Calculated properties

According to r2SCAN, In3GaSeS3 (space group Pm) has a formation enthalpy of -0.68 eV per atom.
At the PBEsol level, BaSrHf2O6 (space group R3) shows a mean electronic dielectric constant ε∞ of 4.061, an orientationally averaged refractive index in the long-wavelength limit of 2.015 and a birefringence Δn (ne − no) of -0.084.
At the r2SCAN level, BaLaAu2Sn2 (space group P-3m1) (+1.5% uniaxial strain parallel to [0001]) shows an average lateral strain of -0.368 %.
At the OFR2 level, Mg7Sb (space group P-6m2) shows a calculated band-gap energy of 0.00 eV.
At the PBEsol level, marcasite FeS2 (space group Pnnm) (at 2 GPa) (remark: without LO-TO splitting) shows a top zone-centre optical mode of 489 cm-1. When FeS2 (Pnnm) at ambient pressure is measured, the highest zone-centre phonon is 455 cm⁻¹ (Raman scattering).
According to PBEsol, Ga2Al2N3Sb (space group Cm) has a density of states within about 0.2 eV of the Fermi energy of 0.198 states/eV per atom.
At the PBEsol level, ZnInGaSnN4 (space group Pm) shows a bulk modulus K of 148 GPa.
According to r2SCAN+rVV10, Sc2RhPd (space group P4/mmm) has a formation enthalpy of -1.00 eV per atom.
According to PET-OMAD-S+D3(BJ) (machine-learned potential), stannite Cu2CdSiTe4 has an average volume per atom of 26.4 Å3/atom.
At the optB88-vdW level, Y4CuIr3 (space group Im-3m) shows a density of states within about 0.4 eV of the Fermi energy of 0.499 states/eV per atom.
According to PBEsol, RuAl (space group Pm) has a calculated band-gap energy of 0.00 eV. Measurements on RuAl (Pm-3m) find a band gap of 0 eV (metallic, no gap).
At the r2SCAN level, Ga3AlN4 (space group R3m) (+1.6% uniaxial strain along [11-20]) shows a lowest optical-branch frequency at the BZ center (negative for an imaginary mode) of 106.4 cm-1.
At the r2SCAN level, AgInS2 (space group Pmn21) shows an average volume per atom of 25.0 Å3/atom. Experiment gives AgInS2 (R-3m) a volume of 19.76 Å³/atom (diffraction).
According to MACE-MPA-0 (machine-learned potential), Cd5S3Te2 (space group I-4m2) (remark: without LO-TO splitting) has a top zone-centre optical mode of 253 cm-1.
According to rev-vdW-DF2, HfZrTaCu (space group I4/mmm) (remark: doubtful: it includes the strain energy of another functional's geometry) has an alloy formation enthalpy from the P4/mmm parent compounds HfZr2Cu and HfTa2Cu of 35.59 meV/atom.
According to SevenNet-l3i5 (machine-learned potential), Ir3Li (space group P4/mmm) has a lowest optical-branch frequency at the BZ center (negative for an imaginary mode) of 45.53 cm-1.
At the LDA level, NbRh3 (space group Pm-3m) (-3% biaxial strain in the (111) plane, other dimensions held) shows a density of states within about 0.2 eV of the Fermi energy of 0.520 states/eV per atom and a mean Fermi speed of 5.609 10⁵ m/s.
According to r2SCAN, Rb2SrCdAs2 (space group P-4m2) has a formation enthalpy of -0.78 eV per atom.
At the HSE06 level, BaSiO3 (space group Pm-3m) (at the lattice parameters of SrSiO3) shows a calculated band-gap energy of 4.67 eV.
According to SCAN+rVV10, TiPt3 (space group I4/mmm) has an average volume per atom of 14.6 Å3/atom. In the lab, TiPt3 (P-3m1) shows a volume of 14.61 Å³/atom (diffraction).
According to MACE-MPA-0 (machine-learned potential), Mo6AlGe (space group Pm-3) (remark: without LO-TO splitting) has a top zone-centre optical mode of 334 cm-1.
According to r2SCAN, Ga2AlPTe3 (space group Cm) has a formation enthalpy of -0.45 eV per atom.
According to evGW@r2SCAN, Na4BaP2 (space group R-3m) has a calculated band-gap energy of 2.03 eV.
According to HSE06, Ga3AlP2As2 (space group P3m1) (remark: doubtful: it includes the strain energy of another functional's geometry) has a formation enthalpy of -0.52 eV per atom.
At the MN15-L level, Ag3In2GaO6 (space group C2/m) shows a calculated minimum direct band gap of 0.787 eV.
According to r2SCAN+D4, Na2LiAg2AuC6 (space group C2) (remark: doubtful: it includes the strain energy of another functional's geometry) has an alloy formation enthalpy from the R32 parent compounds Na2LiAg3C6 and Na2LiAu3C6 of -1.898 meV/atom.
According to r2SCAN, MoPdNi2Ge2 (space group P4mm) (-0.5% uniaxial strain parallel to [001]) has an average volume per atom of 13.5 Å3/atom.
According to r2SCAN, WPtAl (space group P4/nmm) has a density of states within about 0.2 eV of the Fermi energy of 0.392 states/eV per atom, a Drude ħω_p (rms average over x, y and z) of 5.417 eV, a basal-plane Drude plasma energy ħω_p of 6.136 eV, a direction-averaged resistivity scaling figure of merit (ρ0λ) of 12.50 10⁻¹⁶ Ω m², a ρλ figure of merit for basal-plane transport of 9.692 10⁻¹⁶ Ω m² and a product of resistivity and electron mean free path along the c direction of 29.73 10⁻¹⁶ Ω m².
At the MS2 level, TiMoSi3C5 (space group P3m1) shows a density of states within about 0.2 eV of the Fermi energy of 0.287 states/eV per atom.
At the r2SCAN+D3(BJ) level, Sn2PtS4Se2 (space group P3m1) shows an average volume per atom of 22.5 Å3/atom.
According to PBEsol, In2BN2P (space group Imm2) has an average volume per atom of 14.1 Å3/atom.
At the r2SCAN level, RbHS (space group P21/m) (+0.75% biaxial strain in the (010) plane) shows a static dielectric constant κ of 5.9.